Simulation summary

When Ca3Al2Si3O12 (Ia-3d) is measured, the longitudinal speed of sound is 9.31 km/s (grossular (garnet)), the transverse speed of sound is 5.498 km/s (295 K, Voigt-Reuss-Hill average of measured elastic constants) and the Debye temperature is 816 K (single crystal, from elastic constants, mean sound speed from measured single-crystal elastic constants). r2SCAN+rVV10 gives Ca3Al2Si3O12 (Ia-3d) a longitudinal sound velocity of 9.42 km s⁻¹, a transverse acoustic velocity of 5.52 km s⁻¹ and a Debye characteristic temperature of 836 K. As measured, Cu (Fm-3m) has a longitudinal speed of sound of 4.6 km/s (plate (bulk) velocity), a transverse speed of sound of 2.27 km/s (298 K) and a Debye temperature of 343 K (compiled low-temperature limit). r2SCAN+D3 gives Cu (Fm-3m) a longitudinal sound velocity of 5.25 km s⁻¹, a transverse acoustic velocity of 2.58 km s⁻¹ and a Debye characteristic temperature of 378 K. Experiment gives B4C (R-3m) a longitudinal speed of sound of 14.08 km/s (ceramic, average over several tests, plate impact tests), a transverse speed of sound of 8.9 km/s (polycrystal, ultrasonic) and a Debye temperature of 1480 K (polycrystal, from elastic constants, ultrasonic pulse-echo overlap). revTPSS gives rhombohedral B4C a longitudinal sound velocity of 13.6 km s⁻¹, a transverse acoustic velocity of 8.31 km s⁻¹ and a Debye characteristic temperature of 1398 K. When Yb (fcc, Fm-3m) is measured, the longitudinal speed of sound is 1.82 km/s. When Yb (phase not stated) is measured, the Debye temperature is 118.1 K (0.4 to 4 K, calorimetric, low-temperature calorimetry). rev-vdW-DF2 gives Yb (Fm-3m) a longitudinal sound velocity of 2.03 km s⁻¹, a transverse acoustic velocity of 1.14 km s⁻¹ and a Debye characteristic temperature of 104 K. Experimentally, KOs2O6 (Fd-3m) has a Debye temperature of 280 K (β-pyrochlore). revPBE predicts that pyrochlore KOs2O6 has a longitudinal sound velocity of 6.03 km s⁻¹, a transverse acoustic velocity of 3.53 km s⁻¹ and a Debye characteristic temperature of 472 K. As measured, WC (P-6m2) has a longitudinal speed of sound of 7.18 km/s (ceramic, 98.5% dense, sound velocity measurement), a transverse speed of sound of 4.18 km/s (ultrasonic) and a Debye temperature of 617 K (from elastic constants, per gram-atom of alloy). BEEF-vdW gives delta-WC a longitudinal sound velocity of 7.01 km s⁻¹, a transverse acoustic velocity of 4.27 km s⁻¹ and a Debye characteristic temperature of 639 K. r²SCAN predicts that rhombohedral Ni3S2 has a longitudinal sound velocity of 6.05 km s⁻¹, a transverse acoustic velocity of 3.20 km s⁻¹ and a Debye characteristic temperature of 450 K. Experiment gives TiCoSb (F-43m) a longitudinal speed of sound of 5.691 km/s (half-Heusler, ceramic), a transverse speed of sound of 3.23 km/s (half-Heusler, ceramic) and a Debye temperature of 417 K (half-Heusler, from elastic constants, sound velocity measurement). PBE+U gives half-Heusler TiCoSb (F-43m) a longitudinal sound velocity of 5.74 km s⁻¹, a transverse acoustic velocity of 3.21 km s⁻¹ and a Debye characteristic temperature of 413 K. In experiments on Ag (Fm-3m), the longitudinal speed of sound is 3600 m/s (typical value), the transverse speed of sound is 1.61 km/s (polycrystal, 295 K) and the Debye temperature is 225 K (fcc, bulk value). GGA-PBE predicts that Ag (Fm-3m) has a longitudinal sound velocity of 3.57 km s⁻¹, a transverse acoustic velocity of 1.65 km s⁻¹ and a Debye characteristic temperature of 209 K. Experiment gives HfN (Fm-3m) a Debye temperature of 421 K (B1, calorimetric, computed per mole of metal atoms, not per mole of all atoms, low-temperature specific heat). vdW-DF2 gives δ-HfN a longitudinal sound velocity of 5.65 km s⁻¹, a transverse acoustic velocity of 3.15 km s⁻¹ and a Debye characteristic temperature of 447 K. Experiment gives ZrZn2 (Fd-3m) a Debye temperature of 327 K (cubic Laves, MgCu2 type, calorimetric, low-temperature heat capacity). r²SCAN predicts that C15 ZrZn2 has a longitudinal sound velocity of 5.33 km s⁻¹, a transverse acoustic velocity of 3.14 km s⁻¹ and a Debye characteristic temperature of 406 K. Measurements on KI (Fm-3m) find a longitudinal speed of sound of 2.623 km/s, a transverse speed of sound of 1.387 km/s (rock salt, single crystal, 298 K, Hill average of single-crystal constants, ultrasonic pulse) and a Debye temperature of 132 K (limit as T approaches 0 K). BLYP gives KI (Fm-3m) a longitudinal sound velocity of 2.41 km s⁻¹, a transverse acoustic velocity of 1.38 km s⁻¹ and a Debye characteristic temperature of 123 K.